Computed values

Task: estimate the DFT-r2SCAN result for Ti2SiGeO8 (I-4m2).
Answer: cell volume per atom 10.1 Å³ per atom

Q: What does PET-OMat-S (machine-learned potential) give for iron diboride (Pmmn)?
A: The cell volume per atom is 7.6 Å³ per atom.
As measured, FeB2 (P6/mmm) has a volume of 8.12 Å³/atom (diffraction).

Q: What does rev-vdW-DF2 give for HgAlBr4 (P-1)?
A: The cell volume per atom is 31.1 Å³ per atom.

Task: estimate the r2SCAN+rVV10 result for Ca4Ni4Pb (C2/m).
Answer: cell volume per atom 21.3 Å³ per atom